C15 ZrV2 [Fd-3m, cubic] / PBEsol / density of electronic states g(E) within roughly 0.2 eV on either side of the Fermi level: 1.854 states/eV per atom / Voigt–Reuss–Hill shear modulus: 13.50 GPa / Young's modulus E in the Hill approximation: 39.33 GPa / C11: 175.4 GPa / C12: 139.1 GPa / C44: 11.04 GPa [experiment: Young's modulus 54.5 GPa (resonant ultrasound spectroscopy)]
hexagonal La2O3 [P-3m1, trigonal], +1.5% (10-10) biaxial strain, out-of-plane dimension fixed / PBEsol (remark: doubtful) / average electron effective mass: 1.29 m_0